Computed values

pyrochlore yttrium dititanate (Fd-3m) | vdW-DF3-opt2 (remark: without LO-TO splitting) | maximum zone-center phonon frequency (no LO-TO splitting) 767 1/cm
gallium nitride | revPBE+D3 (remark: without LO-TO splitting) | maximum zone-center phonon frequency (no LO-TO splitting) 680 1/cm; vs experiment: highest zone-centre phonon 692 cm⁻¹ (300 K, inelastic x-ray scattering)
Li2GeO3 (Cmc21) | PET-OMAD, harmonic, on a structure that the potential relaxed and DFT didn't (remark: without LO-TO splitting) | maximum zone-center phonon frequency (no LO-TO splitting) 781 1/cm
lithium hexafluorozirconate (P-31m) | r2SCAN+D4 (remark: without LO-TO splitting) | maximum zone-center phonon frequency (no LO-TO splitting) 581 1/cm
zinc manganite (I41/amd) | vdW-DF-cx (remark: without LO-TO splitting) | maximum zone-center phonon frequency (no LO-TO splitting) 652 1/cm; vs experiment: highest zone-centre phonon 679 cm⁻¹ (tetragonal spinel, ceramic, 300 K, micro-Raman scattering)
gallium phosphide | PBE+D3 (remark: without LO-TO splitting) | maximum zone-center phonon frequency (no LO-TO splitting) 359 1/cm; vs experiment: highest zone-centre phonon 365 cm⁻¹ (zincblende, quoted experimental phonon frequency)
spinel zinc cobaltite | HSE06+D3 (remark: without LO-TO splitting) | maximum zone-center phonon frequency (no LO-TO splitting) 766 1/cm; vs experiment: ZnCo2O4 (spinel, Fd-3m): highest zone-centre phonon 686.31 cm⁻¹ (A1g, highest Raman mode, cation-disordered electrodeposited film, Raman spectroscopy)
alpha-magnesium | vdW-DF-cx (remark: without LO-TO splitting) | maximum zone-center phonon frequency (no LO-TO splitting) 245 1/cm; vs experiment: highest zone-centre phonon 7.23 THz (hcp, 290 K, Γ3+ mode, from force-constant fit to measured phonon data)